Computed values

TaNb3N4 (P3m1), at 3 GPa; PW91; N(E) within ~0.2 eV of EF 0.543 states/eV per atom
BiOBr, 2D sheet; rev-vdW-DF2; valence band maximum below the vacuum level 7.46 eV
BaS (P63/mmc), [1-100] axis strained uniaxially by +0.8%; PBE+D3 (remark: without LO-TO splitting); top zone-centre optical mode 231 cm⁻¹ [measured: unstrained BaS (Fm-3m): highest zone-centre phonon 150 cm⁻¹ (infrared reflection TO mode)]
Mo4Se4TeS3 (Cm), +2% uniaxial strain along [100]; GFN1-xTB (tight binding); electron band mass 0.93 m_e